Task: estimate the PBEsol+DMFT result for AuCu2GaS4 in No. 121.
Answer: largest lasting magnetic moment of any d shell in the paramagnetic regime 0.018 μ_B, maximum instantaneous local moment of a d shell 0.419 μ_B and quasiparticle mass renormalization 1.006

Task: estimate the r²SCAN result for CrN (chromium mononitride) in No. 194 (-2% uniaxial strain along [1-100]).
Answer: atomic volume 8 Å³/atom
In the lab, unstrained CrN (Fm-3m) shows a volume of 8.92 Å³/atom (diffraction).